PdAu2Cu5 [P4/mmm], Hg substituting for Au (next to 12 Cu), 25% Hg; DFT-PBE; length of lattice vector a: 3.931 angstrom; unit-cell edge length c: 7.318 angstrom; average distance from the dopant site to its 12 nearest neighbors: 2.731 angstrom; atomic volume change ΔΩ/Ω_0: 1.349 %
SrCaTi2O6 (100) [I-42m], t_film = 8.1 Å; MACE-MPA-0 (machine-learned potential); γ_surf: 0.9 J m⁻²
ordered Ga0.75Al0.25As (010) [Cm], t_film = 8.1 Å; HSE06@PBE; calculated smallest direct gap: 2.137 eV; vs lab value: Ga0.75Al0.25As (alloy, F-43m): band gap = 1.81 eV (film, 300 K, direct, reflectivity)
ordered Hf0.25Zr0.75O2 [Amm2], N_O defect (site 1 of 6), doped with 6.25% nitrogen; DFT-PBE; total spin magnetic moment of the cell: 1 μ_B; maximum local spin moment: 0.520 μ_B
MoReS4 [Pmma], sheet, 3 layers; optB88-vdW; work function: 4.7 eV
4H-silicon carbide, P_C defect (site 2 of 2), -1% biaxial strain in the (0001) plane, 1/16 doping; DFT-PBE; substitution energy: 3.2 eV
Cd2AsCl (11-20) [P3m1], t_film = 9.0 Å; DFT-HSE06; calculated energy gap: 1.4 eV
Ti3CN2 [C2/c]; MACE-MPA-0 (machine-learned potential); Hill-averaged shear modulus G_H: 206.4 GPa; Young's modulus (Voigt–Reuss–Hill average): 498.6 GPa
In2AlGaSe4, freestanding sheet; rSCAN; calculated energy gap: 2.0 eV
ordered Mg0.5Zn0.5O (110) [P4/mmm], t_film = 6.4 Å; DFT-PBE; CBM depth below vacuum: 3.4 eV
neodymium nitride [Fm-3m]; DFT-r2SCAN; average volume per atom: 17 Å³/atom; vs lab value: volume = 16.58 Å³/atom (diffraction)
TlBi [F-43m]; DFT-PBEsol; electronic density of states near the Fermi level (within about 0.2 eV): 0.242 states/eV per atom; ⟨v_F⟩: 7.329 10⁵ m/s
palladium diarsenide (001) [C2/c], t_film = 13.3 Å; DFT-PBE; work function: 4.6 eV
zincblende indium arsenide (110), t_film = 6.6 Å; HSE06+D3(BJ); calculated energy gap: 1.1 eV; vs lab value: bulk InAs (sphalerite, F-43m): band gap = 0.36 eV (at Γ)
orthorhombic dimolybdenum carbide; PET-OMat-S (machine-learned potential); average volume per atom: 12 Å³/atom
chalcopyrite copper gallium telluride (110) [I-42d], t_film = 6.4 Å; SevenNet-0+D3(BJ) (machine-learned potential); γ_surf: 0.5 J m⁻²